SrCu2PF8 in P-1 | PBEsol | volume: 14 Å³/atom
Zn2InSb2 in I4/mmm | HSE12s | volume: 26 Å³/atom
Al6C3N2 in R-3m | MACE-MPA-0 (machine-learned potential) | volume: 12 Å³/atom [observed: volume = 11.08 Å³/atom (diffraction)]
CsFeI3 in P63/mmc, spins alternating (0001) planes | PBEsol | volume: 36 Å³/atom
RbCuMnTe2 in I-4m2, -2.4% [001] uniaxial strain | MACE-MPA-0 (machine-learned potential) | volume: 29 Å³/atom
Sr2MgSn3 in Cm | r2SCAN | volume: 31 Å³/atom
AgInSe2 in P42/m, -0.5% [100] uniaxial strain | PET-MAD-S 1.6 (machine-learned potential) | volume: 33 Å³/atom [observed: unstrained AgInSe2 (I-42d): volume = 27.00 Å³/atom (diffraction)]
YPb2 in Cmcm | r2SCAN | volume: 29 Å³/atom [observed: volume = 27.77 Å³/atom (diffraction)]